[PBEsol+D3(BJ)] K5Ca2P3 in I4/mmm, #139 (remark: doubtful: it includes the strain energy of another functional's geometry): formation energy from the elements = -0.56 eV atom⁻¹
[PBE+D3(BJ)] 6R-PbI2 in R-3m, #166: formation energy from the elements = -0.94 eV atom⁻¹; vs experiment: PbI2 (P-3m1): formation enthalpy -175.5 kJ/mol (standard enthalpy quoted from a thermochemical table)
[LDA] Ge3SSeTe in P3m1, #156: formation energy from the elements = -0.22 eV atom⁻¹
[PBEsol] Ga8PN5As2 in Imm2, #44: formation energy from the elements = -0.21 eV atom⁻¹
[MACE-MPA-0 (machine-learned potential)] LaTaO4 in P2/c, #13: formation energy from the elements = -3.43 eV atom⁻¹
[rVV10] HfZrSe2Te2 in C2/m (remark: doubtful: it includes the strain energy of another functional's geometry): formation energy from the elements = -1.01 eV atom⁻¹
[r2SCAN] Hg2MgZn2S2Te3 in Pm (remark: doubtful: it includes the strain energy of another functional's geometry): formation energy from the elements = -0.52 eV atom⁻¹
[MACE-MPA-0 (machine-learned potential)] SnPb3Se4, freestanding sheet: formation energy from the elements = -0.48 eV atom⁻¹
[LDA] Al2NP in Pmn2_1, #31: formation energy from the elements = -0.94 eV atom⁻¹
[PBEsol] AlNbO4 in P21: formation energy from the elements = -2.81 eV atom⁻¹
[PET-MAD-S 1.6 (machine-learned potential)] In2H2ClF3 in Fmmm, #69: formation energy from the elements = -1.48 eV atom⁻¹
[PET-OMat-S (machine-learned potential)] Si3Ge3N8 in P-6, #174: formation energy from the elements = -0.62 eV atom⁻¹
[PBE+D3(BJ)] Sb4SeTe5 in Cm, #8 (remark: doubtful: it includes the strain energy of another functional's geometry): formation energy from the elements = -0.13 eV atom⁻¹
[LDA] Hf4CN in Cmmm, #65 (remark: doubtful: it includes the strain energy of another functional's geometry): formation energy from the elements = -1.17 eV atom⁻¹
[r2SCAN] Si5Ge7N16 in P1 (remark: doubtful: it includes the strain energy of another functional's geometry): formation energy from the elements = -0.65 eV atom⁻¹
[PET-OMAD-S (machine-learned potential)] Cd2HgS2Se in P3m1: formation energy from the elements = -0.46 eV atom⁻¹